Simulation summary

half-Heusler CoZrSb by r²SCAN+D4 => compression modulus 149 GPa; vs lab value: bulk modulus 135 GPa